Computed values

- rhombohedral barium zirconium oxide [R3̄]: r²SCAN shear modulus (Hill average) 42.62 GPa, Young's modulus (Hill average) 112.9 GPa, elastic constant C11 206.9 GPa, elastic constant C12 108.3 GPa, elastic constant C13 61.24 GPa, elastic constant C33 133.4 GPa [expt.: BaZrO3 (Pm-3m): shear modulus = 97.2 GPa (polycrystal, 96% dense, 298 K), Young's modulus = 240.5 GPa (polycrystal, 96% dense, 298 K)]
- monoclinic potassium cyanide [Cc], P = 0.5 GPa: GGA-PBEsol shear modulus (Hill average) 3.16 GPa, Young's modulus (Hill average) 8.86 GPa, Poisson's ratio (Hill average) 0.403, longitudinal speed of sound in a polycrystal 3.410 km/s, transverse speed of sound in a polycrystal 1.377 km/s
- trigonal GaFeMoC [P3̄m1]: PET-OMat-S (machine-learned potential) shear modulus (Hill average) 77.29 GPa, Young's modulus (Hill average) 200.9 GPa, elastic constant C11 255.7 GPa, elastic constant C12 94.58 GPa, elastic constant C13 141.3 GPa, elastic constant C33 246.3 GPa
- C15 W₂Hf: PET-OMAD-S (machine-learned potential) shear modulus (Hill average) 81.19 GPa, Young's modulus (Hill average) 216.3 GPa, elastic constant C11 309.2 GPa, elastic constant C12 167.2 GPa, elastic constant C44 88.76 GPa, Poisson's ratio (Hill average) 0.332
- Ni3Zn3Ga2 [Pmmm]: MACE-MPA-0 (machine-learned potential) shear modulus (Hill average) 41.34 GPa, Young's modulus (Hill average) 112.0 GPa, Poisson's ratio (Hill average) 0.354, longitudinal speed of sound in a polycrystal 4.706 km/s, transverse speed of sound in a polycrystal 2.236 km/s, elastic Debye temperature 319.8 K
- trigonal Cd₂MgO₃ [P3m1]: GGA-PBEsol shear modulus (Hill average) 20.76 GPa, Young's modulus (Hill average) 58.47 GPa, elastic constant C11 131.2 GPa, elastic constant C12 87.45 GPa, elastic constant C13 94.77 GPa, elastic constant C33 146.8 GPa
- hexagonal Ta₂Ca₃O₃Se₄ [P6₃], at the lattice parameters of Ca₃Ta₂O₃S₄: SevenNet-l3i5 (machine-learned potential) shear modulus (Hill average) 23.23 GPa, Young's modulus (Hill average) 63.11 GPa, elastic constant C11 94.14 GPa, elastic constant C12 60.96 GPa, elastic constant C13 59.90 GPa, elastic constant C33 123.8 GPa
- rhombohedral Ni₄VMg₃ [R3̄m]: SevenNet-0 (machine-learned potential) shear modulus (Hill average) 20.59 GPa, Young's modulus (Hill average) 58.29 GPa, elastic constant C11 158.8 GPa, elastic constant C12 105.4 GPa, elastic constant C13 81.61 GPa, elastic constant C33 179.3 GPa
- monoclinic Ni₃Co₃FeMn [C2/m]: SevenNet-0 (machine-learned potential) shear modulus (Hill average) 46.18 GPa, Young's modulus (Hill average) 123.1 GPa, Poisson's ratio (Hill average) 0.333, longitudinal speed of sound in a polycrystal 4.607 km/s, transverse speed of sound in a polycrystal 2.305 km/s, elastic Debye temperature 345.4 K
- tetragonal lithium tetrachlorogallate [I4̄]: WC shear modulus (Hill average) 3.17 GPa, Young's modulus (Hill average) 8.09 GPa, elastic constant C11 7.98 GPa, elastic constant C12 3.19 GPa, elastic constant C13 6.51 GPa
- monoclinic BiLuSi₂O₇ [C2]: MACE-MPA-0 (machine-learned potential) shear modulus (Hill average) 53.01 GPa, Young's modulus (Hill average) 139.4 GPa, Poisson's ratio (Hill average) 0.315, longitudinal speed of sound in a polycrystal 5.619 km/s, transverse speed of sound in a polycrystal 2.921 km/s, elastic Debye temperature 409.6 K
- tetragonal ordered Al₀.₈Ga₀.₂N [I4̄m2]: PET-OMAD-S+D3(BJ) (machine-learned potential) shear modulus (Hill average) 111.7 GPa, Young's modulus (Hill average) 282.2 GPa, elastic constant C11 380.8 GPa, elastic constant C12 60.28 GPa, elastic constant C13 156.4 GPa, elastic constant C33 282.6 GPa